First-principles data

Calculations on LaY2ScO6 (P3m1) with HSEsol yield a computed E_gap of 5.12 eV.

With optB88-vdW, we obtain for CrMoN2 (P-3m1) (-0.75% biaxial strain in the (11-20) plane) (remark: doubtful) an average DOS within approximately ±0.2 eV of the Fermi level of 0.666 states/eV per atom and an average Fermi velocity of 4.413 10⁵ m/s.

Calculations on Nb3As (Pm-3n) with PBE (remark: doubtful) yield an average DOS within approximately ±0.2 eV of the Fermi level of 0.465 states/eV per atom.

Calculations on KLi2CuO2 (I4mm) with MACE-MPA-0 (machine-learned potential) (remark: without LO-TO splitting) yield an ω_max(Γ) of 628 cm-1.

With PBE0, we obtain for Ag4TeO5 (P-1) (fixed Na4TeO5 cell) (remark: doubtful: the result may have an error that comes from the set-up or the analysis) a computed E_gap of 0.00 eV.

Calculations on SiSe2 (Ibam) with PBE+D3(BJ) yield a cell parameter a of 5.858 Å, a unit cell dimension b of 9.462 Å, a unit-cell parameter c of 5.838 Å, a mass density of 3.818 g/cm^3, a mean distance to the closest neighbouring atom of 2.297 Å and a minimum first-shell distance around Si of 2.297 Å. As measured, it has a = 5.76, b = 6.03, c = 9.76 Å (diffraction, on the paper's own axes) and a density of 3.65 g/cm³.

Calculations on Ba3PbO (Pm-3m) (fixed Sr3PbO cell) with LDA yield a bulk modulus K of 85 GPa.

Calculations on ordered Cs0.5Na0.5F (R-3m) with PBE yield a lowest Γ-point phonon frequency excluding acoustic modes (imaginary reported as negative) of 70.29 cm-1, an average high-frequency dielectric constant of 2.236, a long-wavelength index of refraction (isotropic average) of 1.495 and a Δn (ne − no) of -0.026.